compound  space group  case  theory  result  measured
tetragonal Cs2TeCl4Br2  No. 139  -  HSE06 hybrid DFT  computed lowest direct bandgap 3.377 eV; hole effective mass (harmonic mean over directions) 1.565 m_e; polycrystalline shear modulus in the Voigt-Reuss-Hill approximation 4.66 GPa; Young's modulus (Voigt–Reuss–Hill average) 11.80 GPa; C11 15.42 GPa; C12 4.59 GPa  -
KHS  P21/m  -  GGA-PBEsol  computed lowest direct bandgap 3.240 eV  -
trigonal Ba2PI  No. 164  -  vdW-DF-cx  computed lowest direct bandgap 1.339 eV  -
CdAl2Se4  P-42m  -  HSE06 hybrid DFT  computed lowest direct bandgap 2.746 eV  CdAl2Se4 (I-4): band gap 3.07 eV (single crystal, 85 K, transmittance and reflectance)
2H-SnS2  P-3m1  +0.8% uniaxial strain along [11-20]  HSE06+D3(BJ)  computed lowest direct bandgap 2.760 eV  unstrained SnS2 (P-3m1): smallest direct gap 2.88 eV (optical measurement)
hexagonal zinc(II) oxide  No. 186  -1% equibiaxial strain in (11-20)  vdW-DF-cx  computed lowest direct bandgap 0.663 eV  unstrained ZnO (wurtzite, P63mc): band gap 3.2 eV
monoclinic BiLaO2Se  No. 11  -3% axial strain in the [001] direction  GGA-PBEsol  computed lowest direct bandgap 2.410 eV  -
trigonal Ga2In2STe3  No. 156  -3% equibiaxial strain in (0001)  HSE06+D3(BJ)  computed lowest direct bandgap 1.437 eV; strain energy E_s 16.68 meV/atom; ⟨σ_∥⟩ (tension positive) -3.137 GPa  -